Compound & Space group & Case & experimental value & Method & Remark & Calculated bandgap energy [eV] \\
\hline
Be1 Hg1 S2 Se2 Zn2 & P2 & - & - & AM05 & - & 1.13 \\
Cs1 F6 Pb2 Rb1 & Pm & - & - & evGW@r2SCAN & - & 7.49 \\
C2 Sr1 & C2/m & - & - & HSE06 & - & 3.72 \\
Be2 S4 Se1 Zn3 & I$\bar{4}$m2 & +3.6% shear strain between [100] and [001] & - & LDA & - & 2.51 \\
BaPbF6 & R-3 & - & - & HSE06 & - & 5.38 \\
C1 Ge3 Si2 Sn2 & Amm2 & -4.5% uniaxial strain along [001], other dimensions held & - & r2SCAN & - & 0.00 \\
Al1 Ga1 N4 Sc2 & P4/mmm & at 7.5 GPa & - & M08-HX & - & 4.74 \\
LaLuCo2Si2 & Imma & - & - & HSE06 & doubtful & 0.30 \\
Al2 Au1 Pt3 Y2 & P3m1 & - & - & N12-SX & - & 0.00 \\
Ca1 Cs2 S2 & Ibam & - & - & HSE06 & - & 3.44 \\
Ag1 Ga1 Se2 & P$\bar{4}$m2 & - & Ag1 Ga1 Se2 (I-42d): band gap = 1.83 eV (polycrystal, 10 K, photoluminescence) & r2SCAN0 & - & 1.83 \\
Sn3Ge2Si & Imm2 & - & - & HLE17 & - & 0.00 \\
CdSc2O4 & Fd-3m & - & - & WC & - & 2.78 \\
Nb4Se3S & P-6m2 & at 10 GPa & - & vdW-DF-cx & - & 0.00 \\
BaSrAlNbO6 & F-43m & - & - & PBEsol & - & 3.06 \\
Al5 N2 P1 Sb2 & Cm & - & - & r2SCAN & - & 0.00 \\
Br1 I2 Lu1 & P2$_{1}$/m & -1.5% biaxial strain in the (010) plane & - & r2SCAN0 & - & 4.42 \\
Ag1 F6 Ga1 Sn1 & P3 & - & - & RS-DDH & - & 6.36 \\
Na1 Rh1 Se2 & R3m & - & - & HSEsol & - & 1.51 \\
Mn1 Pt4 Ti2 V1 & Cmmm & - & - & AM05 & doubtful & 0.00 \\
Ga5 In1 P5 Sb1 & P3m1 & -1.2% biaxial strain in the (0001) plane & - & HSE06 & - & 0.57 \\
La1 Ni2 Y1 & Pm & - & - & HSE06 & - & 0.00 \\
As4 Be1 Mg1 Sn2 & I$\bar{4}$ & - & - & HSE06 & - & 1.24 \\
Hf4 S3 Se3 Te2 & P3m1 & - & - & rVV10 & - & 0.00 \\